1. NaAlSiO4 (I-4): GGA-PBEsol maximum thickness-shear electromechanical coupling coefficient k² 8.1 %, largest thin-film transverse piezoelectric coefficient e31,f 0.54 C/m2, maximum piezoelectric energy-harvesting FOM (e31,f)²/(ε_0ε_r) 4.9 GPa
2. NiYbSiF (P4/nmm): r²SCAN atomic volume 15 Å³/atom
3. TcZrNaH6 (F-43m): r²SCAN ΔH_f -0.4 eV/atom
4. IrSi3As3 (Cm): r2SCAN+rVV10 net magnetization 0.0 μ_B/atom
5. CsNaLi3Cl5 (Pm): PBEsol, of the electrons alone, at long wavelengths index of refraction 1.621, refractive index anisotropy (Δn) 0.031
6. In2CdS4 (Fd-3m): r²SCAN theoretical E_P at the smallest direct gap 0.00 eV, theoretical offset of the absorption edge above E_g 0.34 eV
7. GaTl2KF6 (Fm-3m): r2SCAN, of the electrons alone, at long wavelengths index of refraction 1.650, refractive index anisotropy (Δn) 0.000
8. ilmenite NaSbO3 (R-3): r²SCAN volumetric mass density 4.94 g/cm3, E_compound − E_competing phases -86 meV per atom, crystal binding energy relative to isolated atoms 4.22 eV/atom; vs measured: density = 4.95 g/cm³ (brizziite, calculated from X-ray cell)
9. CaB6 (Pm-3m): r²SCAN highest zone-centre vibrational wavenumber excluding the longitudinal-optical (LO) shift 1283 cm^-1, wavenumber of the softest optical phonon 133 cm^-1, phonon ω_rms 707 cm^-1; vs measured: highest zone-centre phonon = 1279 cm⁻¹ (powder, Raman at ambient pressure)
10. AuHg2SbF6 (R-3): r2SCAN+rVV10 ΔH_f -1.8 eV/atom
11. Ca2Nb2O7 (Cc): evGW0 from r2SCAN evGW0 direct band gap 4.14 eV
12. In2S3 (I41/amd): r2SCAN+rVV10 pressure coefficient of the mean refractive index -1.01 10⁻³ per GPa, maximum stress-optic constant C 26.69 per TPa, max. AOFM for longitudinal acoustic waves 2.54 10⁻¹⁵ s³/kg, Brillouin figure (n⁷p²/ρv)_max 13.0 10⁻⁹ m² s/kg